Calculated properties

compound; space group; case; method; remark; result; expt.
triclinic Sc3GaAl2N6; P1; In_Al (site 1 of 2), 1 out of 4; GGA-PBEsol; -; "a 3.364 angstrom; unit cell dimension b 5.073 angstrom; unit-cell edge length c 9.046 angstrom; average bond length at the dopant site (4 nearest neighbors) 2.134 angstrom; relative variation of the volume per atom 3.797 %"; -
zinc blende ZnSe; F-43m; (1 1 0) surface, 12.0 Å thick; Stillinger-Weber (force field); -; surface energy σ 0.95 J/m^2; surface energy 0.6 J/m² ((110) face, fracture energy, fracture experiments)
GaGeTe; -; neutral V_Te in a sheet, supercell size: 24 atoms; GGA-PBE; -; computed ε(lowest unoccupied) − ε(highest occupied) 0.181 eV; -
InGaAlAs3; P3m1; Si substituting for Ga, 1 in 4; GGA-PBEsol; doubtful; "total spin moment per cell 0.333 μ_B; max. atomic spin moment ms 0.036 μ_B"; -
tetragonal CdHg2ZnTe4; I-4; -; PBE0+D3(BJ); -; "computed largest spacing between adjacent energy levels near the Fermi level 1.509 eV; computed ε(lowest unoccupied) − ε(highest occupied) 1.509 eV"; -
orthorhombic TiMo2RuN2; Imm2; (1 0 0) surface, 6.3 Å thick; GGA-PBEsol; -; work function 4.13 eV; -
Si3Ge2Sn; P3m1; -; GGA-PBE; -; lowest Γ-point phonon frequency excluding acoustic modes (imaginary reported as negative) 53.95 cm-1; -
Li3N; P6/mmm; (10-10) surface, 18.8 Å film; PET-OMat-S (machine-learned potential); -; surface energy σ 0.51 J/m^2; -
trigonal Ni9Al2Ge; P-3m1; (0001) surface, 6.1 Å thick; r²SCAN; -; computed band gap Eg 0.00 eV; -
Ga3As2P; I-4m2; (100) surface, 4.0 Å film; GGA-PBE; -; E_vac − E_CBM 3.72 eV; -
monoclinic ZrTiO4; Pc; (0 1 0) surface, 10.0 Å thick; GGA-PBE; -; surface energy σ 1.22 J/m^2; -
rhombohedral GaInO3; R3; Zn_In (3-fold site), dopant: Zn, 12.5%; r2SCAN+D4; -; "computed largest spacing between adjacent energy levels near the Fermi level 2.319 eV; computed ε(lowest unoccupied) − ε(highest occupied) 0.000 eV"; undoped GaInO3 (β-Ga2O3 type, C2/m): band gap 3.3 eV (approximate)
In3P2As; P3m1; (11-20) surface, 4.2 Å film; DFT-LDA; -; VBM depth below vacuum 5.44 eV; -
trigonal TaSiC2; P3m1; Sc_Ta (site 1 of 4), 1 out of 12; GGA-PBEsol; -; "a 3.214 angstrom; unit-cell edge length c 21.81 angstrom; average bond length at the dopant site (4 nearest neighbors) 2.169 angstrom; relative variation of the volume per atom 0.485 %"; -
rutile-type PdF2; P42/mnm; (0 0 1) surface, 3.5 Å thick; GGA-PBEsol; -; surface energy σ 0.57 J/m^2; -
orthorhombic BaSrPb2O6; Imm2; -; GGA-PBE; -; atomic volume 16.1 Å3/atom; -
orthorhombic LiZrNbCu; Pmm2; (0 1 0) surface, 10.9 Å thick; r²SCAN; -; density of states within about 0.2 eV of the Fermi energy 0.873 states/eV per atom; -
tetragonal InAlP2; P-4m2; neutral V_P (next to 4 Al), supercell size: 32 atoms; r²SCAN; -; max. atomic spin moment ms 0.054 μ_B; -
β-GaSe; -; -; HSE06@PBE; -; computed band gap Eg 1.60 eV; band gap 2.0 eV
Ge2SSe; P21/m; -; r2SCAN+rVV10; -; atomic volume 22.4 Å3/atom; -
rhombohedral SnGeSSe; R3m; -; GGA-PBEsol; doubtful; harmonic mean of the directional hole effective masses 0.259 m₀; -
monoclinic Co5NiCu2; P2/m; -; DFT-LDA; -; "density of states within about 0.4 eV of the Fermi energy 1.116 states/eV per atom; spin polarization P close to the Fermi level -53.84 %; max. atomic spin moment ms 1.593 μ_B"; -
SrAs; P-62m; (10-10) surface, 14.3 Å film; GGA-PBE; doubtful; density of states within about 0.2 eV of the Fermi energy 0.191 states/eV per atom; -
trigonal WVN2; P-3m1; (10-10) surface, 9.7 Å thick; GGA-PBE; -; surface energy σ 2.08 J/m^2; -